DFT results

CuBO2 delafossite; vdW-DF-cx; ΔHf: -1.2 eV/atom
B2 rubidium chloride; r2SCAN; ΔHf: -2.2 eV/atom [measured: RbCl (rock-salt, Fm-3m): formation enthalpy = -430.4 kJ/mol, or -2.23 eV/atom (298 K)]
OsAsP (Pmn21); vdW-DF3-opt2; ΔHf: -0.4 eV/atom
Zn3Pd2Y (P6/mmm); r2SCAN; ΔHf: -0.7 eV/atom
InBiS3 (R3m); optB86b-vdW; ΔHf: -0.5 eV/atom
AgSrO2 (P4/mmm); r2SCAN+rVV10; ΔHf: -1.7 eV/atom
CuSrSi (P63/mmc); r2SCAN; ΔHf: -0.4 eV/atom
Ru3Lu3GeAs2 (P-62m); r2SCAN; ΔHf: -1.0 eV/atom
Zn4P5I (I-4); r2SCAN; ΔHf: -0.3 eV/atom
Pt4Pd3Ir3H2 (Pmm2); PBEsol; ΔHf: 0.0 eV/atom
GaZnSiN3 (Cc); HSE06; ΔHf: -0.8 eV/atom
Bi2CsF7 (Cmmm); PBEsol; ΔHf: -2.5 eV/atom
demicheleite-(Cl) (bismuth sulfochloride); rev-vdW-DF2; ΔHf: -0.8 eV/atom [measured: formation enthalpy = -208 kJ/mol (give or take 0.023, at 298 K, from decomposition pressures)]
AgRbTe (P63/mmc); r2SCAN+rVV10; ΔHf: -0.7 eV/atom
TlCa2N (Cmcm); r2SCAN; ΔHf: -0.8 eV/atom
PdBaBr6 (R-3); r2SCAN; ΔHf: -1.1 eV/atom
CuLuPbS3 (Cmcm); r2SCAN+rVV10; ΔHf: -1.3 eV/atom
AcPrO2Te (Pmmn); r2SCAN; ΔHf: -3.2 eV/atom
KP2N3F2 (P-6); r2SCAN; ΔHf: -1.4 eV/atom
NaAcRh4 (F-43m); r2SCAN; ΔHf: -0.3 eV/atom
SnYTe (P4/nmm); r2SCAN; ΔHf: -1.1 eV/atom
RbBH4 (Pnma); r2SCAN; ΔHf: -0.5 eV/atom [measured: RbBH4 (Fm-3m): formation enthalpy = -56.6 kcal/mol, or -0.409 eV/atom (298 K)]
CuRu2Zr2Sc (P-3m1); PBE; ΔHf: -0.5 eV/atom
δ-titanium hydride; PBEsol; ΔHf: -0.6 eV/atom [measured: formation enthalpy = -130.3 kJ/mol (reaction calorimetry with H2 gas at 323 K)]